Mg3Te2S (Cc, #9), at p = 1.5 GPa; GGA-PBEsol; cell volume per atom: 28.3 Å3/atom
Cd4SeTe3 (P3m1, #156); r²SCAN; lowest zone-center optical phonon frequency (negative if imaginary): 24.02 cm-1; orientation-averaged phonon thermal conductivity at room temperature: 4.292 W m-1 K-1; κL (⊥ c, 300 K): 4.396 W m-1 K-1; c-axis κ_lat at room temperature: 4.082 W m-1 K-1; isotropic average of the lattice thermal conductivity tensor at room temperature in the absence of isotopic disorder: 4.342 W m-1 K-1
InAgPtMg (F-43m, #216), fixed MgPtCuIn cell; WC; computed band gap: 0.00 eV
MgPb2N6C6O6 (R-3, #148); MACE-MPA-0 (machine-learned potential); compression modulus: 71 GPa
CuAu2Mo (P4mm, #99); GGA-PBEsol; computed band gap: 0.00 eV
SnNi6V (P4/mmm, #123); r²SCAN; cell volume per atom: 11.7 Å3/atom
In2HgSe4 (P-42m, #111); HSE12; computed band gap: 1.75 eV; vs experiment: In2HgSe4 (I-4): band gap 1.45 eV
AlNaFr2F6 (Fm-3m, #225); LDA+SOC; Hill-averaged shear modulus GH: 15.85 GPa; polycrystalline Young's modulus (Hill): 43.05 GPa; elastic constant C11: 59.21 GPa; elastic constant C12: 46.08 GPa; elastic constant C44: 28.21 GPa
Cd4SSe2Te (R3m), on the lattice of Hg4SSe2Te; GGA-PBEsol (remark: without LO-TO splitting); top zone-centre optical mode: 260 cm-1
Pd2MgAs (Fm-3m, #225), fixed MgPd2Sb cell; HSE; computed band gap: 0.00 eV
Ga4Ni2Y (I4/mmm, #139); SevenNet-l3i5 (machine-learned potential); lowest zone-center optical phonon frequency (negative if imaginary): 59.30 cm-1
Zn2Si (R-3m, #166); GGA-PBEsol; mean density of states in a window of roughly ±0.2 eV centred on EF: 0.304 states/eV per atom; orientationally averaged unscreened plasma frequency: 8.021 eV; basal-plane Drude plasma energy ħω_p: 8.959 eV; c-axis Drude plasma frequency: 5.701 eV; mean ρ0 × λ over crystal directions: 9.282 10⁻¹⁶ Ω m²; basal-plane resistivity scaling figure of merit (ρ0λ): 7.639 10⁻¹⁶ Ω m²